At the r2SCAN+rVV10 level, defect chalcopyrite ZnGa$_2$Te$_4$ shows a compression modulus of 37 GPa. When ZnGa2Te4 (alloy, I-42m) is measured, the bulk modulus is 39.8 GPa (295 K, diamond-anvil X-ray diffraction to 12.1 GPa).

According to DFT (r2SCAN), Ra$_3$Cr$_2$Se$_6$ (space group R$\bar{3}$c, #167) has a maximum atomic magnetic moment μ$_{max}$ of 2.99 μB, a saturation magnetization of 0.00 T and an E(lowest non-FM order) − E(FM) of -8 meV per magnetic atom.

According to DFT (r2SCAN), a wolframite-type GaTaO$_4$(010) slab has a surface energy σ of 0.91 J/m².

At the DFT (r2SCAN) level, a double perovskite Ca$_2$ScNbO$_6$(11$\bar{3}$) slab shows a surface energy σ of 1.34 J/m².

At the DFT (r2SCAN) level, ZrTa$_2$C$_2$ (space group Immm, #71) shows a magnetization M of 0.00 μB per atom.

According to DFT (r2SCAN), MnCo (space group Pm-3m) has a ρ$_{calc}$ of 8.25 g/cm³, an energy relative to the most stable decomposition products of 71 meV/atom, a cohesive energy per atom of 4.10 eV/atom and a DOS(E$_F$) of 0.74 per eV per atom.

According to DFT (r2SCAN), SrCl4 (space group P-1) has a shear modulus G of 5 GPa and a Young's modulus E of 14 GPa.

At the hybrid DFT (HSE06) level, triclinic CaGe$_2$O$_5$ shows a calculated smallest valence-to-conduction band separation at the same k-point of 4.64 eV, a calculated band gap with SOC of 4.61 eV, a ρ$_{calc}$ of 4.82 g/cm³ and an energy relative to the most stable decomposition products of 3 meV/atom. In the lab, CaGe2O5 (phase not stated) shows a density of 4.86 g/cm³.

At the hybrid DFT (HSE06) level, Y5Si3N9 (space group Cmce) shows a calculated energy band gap of 3.03 eV.

According to hybrid DFT (HSE06), SrSmCoO4 (space group I4mm, No. 107) (remark: 4f levels left out) has a calculated energy band gap of 2.92 eV.

According to DFT (r2SCAN), NiZnAl$_4$ (space group P4/mmm, #123) (spin-orbit: if heavy) has an Allen–Dynes logarithmic average frequency of 24.8 meV and a λ⟨ω²⟩ (r2SCAN, with any SOC correction) of 249 meV².

According to r2SCAN+rVV10, CaLa$_2$In$_3$ (space group P$\bar{3}$m1, #164) has a magnetization M of 0.00 μB per atom.

According to DFT (r2SCAN), a VFe$_4$Co(116) slab (space group P4/mmm, #123) has a work function Φ of 4.08 eV.

According to time-dependent LDA, Ba2CaIrO6 (space group Fm-3m) has a main EELS peak energy (TDDFT) of 26.4 eV.

According to G0W0 from r2SCAN, CuMnVO$_4$ (space group Cmcm, #63) (start: r²SCAN) has an E$_g$ (G0W0/r2SCAN) of 1.90 eV, a minimum spin-conserving direct band gap (r2SCAN+G0W0) of 2.00 eV, an exchange splitting of the conduction band minimum from G0W0 on top of r2SCAN of 0.00 eV and an energy separation between the spin-up and spin-down valence band maxima in single-shot GW starting from r2SCAN of 0.00 eV.

According to r2SCAN, static, by perturbation theory, HgBeS$_2$ (space group I$\bar{4}$2d, #122) has a largest zero-frequency second-harmonic coefficient d for co-polarized fields of 29.65 pm/V and a static Kurtz–Perry effective NLO coefficient d$_{KP}$ of 21.70 pm/V.

According to Boltzmann equation in PET-MAD, on a structure that the potential relaxed and DFT didn't, In$_6$Se$_7$ (space group P2$_1$/m, #11) (temperature: 300) has a fractional contribution of the wave-like channel to κ$_{ph}$ at T = 300 K from the BTE using a machine-learning potential (MLP) of 37.79 %, a 4-phonon scattering normalised by total scattering for heat-transporting modes at 300 K (phonon Boltzmann equation, MLFF) of 13.1 %, a cutoff MFP giving half of the total lattice thermal conductivity at 300 K by the BTE with a machine-learned force field of 5.5 nm, a κ$_{ph}$(300 K) along a from Boltzmann transport with a machine-learned force field of 0.49 W m⁻¹ K⁻¹, a lattice thermal conductivity κ$_b$ at 300 K from BTE calculations with an ML potential of 0.91 W m⁻¹ K⁻¹ and a lattice thermal conductivity along the c axis at 300 K (BTE, MLIP) of 0.41 W m⁻¹ K⁻¹.

According to hybrid DFT (HSE06), Sn$_5$Te$_6$ (space group R$\bar{3}$m, #166) has a ρ$_{calc}$ of 6.34 g/cm³ and an energy relative to the most stable decomposition products of 12 meV/atom.

At the DFT (r2SCAN) level, ScPtCu$_2$ (space group I4/mmm, #139) shows a Drude plasma frequency calculated with r2SCAN of 5.26 eV, a r2SCAN resistivity of a square wire of width 8 nm at 300 K of 17.6 μΩ·cm, a Ziman resistivity ρ$_e$-ph at T = 77 K (r²SCAN) of 1.67 μΩ·cm, an electron transport lifetime τ$_{tr}$ at 300 K (Drude model, r2SCAN) of 17.6 fs, a r2SCAN relative temperature coefficient of the electron-phonon resistivity, d(ln ρ)/dT, at 300 K of 0.361 % per K and a resistivity ratio of the least conductive to the most conductive direction at the r2SCAN level of 1.35.

At the DFT (r2SCAN) level, Li$_2$CaSiO$_4$ (space group I$\bar{4}$2m, #121) shows a low-frequency dielectric constant of 9.2.

According to Boltzmann equation in r2SCAN, with Sb's mass set to 180.9, GdTiSbO$_6$ (space group P312, #149) (temperature: 300, mass of: Sb, mass: 180.9) (remark: without scattering by spins) has an average lattice thermal conductivity at 300 K (BTE, r2SCAN) with the atomic mass of one element changed of 6.79 W m⁻¹ K⁻¹, a lattice thermal conductivity along the most conductive direction at 300 K (BTE, r2SCAN, atomic mass of one element changed) of 7.17 W m⁻¹ K⁻¹, a minimum over directions of the lattice thermal conductivity κ$_l$ at 300 K from r2SCAN Boltzmann transport with mass substitution on one element of 6.03 W m⁻¹ K⁻¹, a ratio of maximum to minimum directional lattice thermal conductivity at 300 K from the Boltzmann transport equation with r2SCAN and an altered atomic mass for one element of 1.19, an orientationally averaged lattice thermal conductivity κ$_l$ at 300 K with monoisotopic elements and mass substitution on one species (Peierls–Boltzmann equation, r2SCAN) of 6.84 W m⁻¹ K⁻¹ and a lattice thermal conductivity along the a axis at 300 K from the Boltzmann transport equation in r2SCAN with the atomic mass of one element changed of 7.17 W m⁻¹ K⁻¹.

According to DFT (r2SCAN), Ta6O (space group C2/m) has a ρ$_{calc}$ of 16.05 g/cm³, an energy relative to the most stable decomposition products of 7 meV/atom and a DOS(E$_F$) of 0.52 per eV per atom.

At the r2SCAN+rVV10 level, a Ba$_5$Bi$_3$(0001) slab (space group P6$_3$/mcm, #193) shows a surface energy σ of 0.50 J/m².

At the hybrid DFT (HSE06) level, MgHg3Se4 (space group P-43m) shows a calculated smallest valence-to-conduction band separation at the same k-point of 0.73 eV.

According to hybrid DFT (HSE06), Sr3(SH)4S (space group P-3m1) has a calculated energy band gap of 4.13 eV.

At the DFT (r2SCAN) level, ScTiB$_4$ (space group P6/mmm, #191) shows a volume of 9.2 Å3/atom.

According to DFT (r2SCAN), UZr5C6 (space group C2/m) has a shear modulus G of 155 GPa and a Young's modulus E of 379 GPa.

At the r2SCAN+U level, monoclinic V$_2$O$_3$ shows an α$_V$/3 (r2SCAN+U, full QHA, 300 K) of 5.2 ×10⁻⁶ K⁻¹ and a percentage of the positive CTE contribution offset by negative-Grüneisen modes at 300 K (r2SCAN+U) of 2 %. In experiments on V2O3 (R-3c), the linear thermal expansion coefficient is -8.6 10⁻⁶/K (along c, 295 K, literature value).

At the DFT (r2SCAN) level, Ra$_8$In$_8$O$_{19}$ (space group Cm, #8) shows a ρ$_{calc}$ of 7.96 g/cm³, an energy relative to the most stable decomposition products of 19 meV/atom and a cohesive energy per atom of 4.61 eV/atom.

At the r2SCAN+rVV10 level, Ba4SI3 (space group P2/c) shows a minimum plasma energy over polarizations of 2.23 eV, an intermediate-to-maximum principal plasma frequency ratio of 0.88, a solar absorptance α$_s$ (flat surface) of 47 %, a luminous transmittance in daylight (10 nm film) of 87 %, a plasmonic quality factor −ε$_1$/ε$_2$ at 1550 nm of 1.59 and a reflectance at 1550 nm of 84 %.

According to HSEsol, BiAl(BO3)2 (space group C2, No. 5) has a magnetization M of 0.00 μB per atom.

According to optB86b-vdW, TiTaSe (space group P4/nmm, #129) has a ρ$_{calc}$ of 9.31 g/cm³, an energy relative to the most stable decomposition products of 32 meV/atom and a DOS(E$_F$) of 0.58 per eV per atom.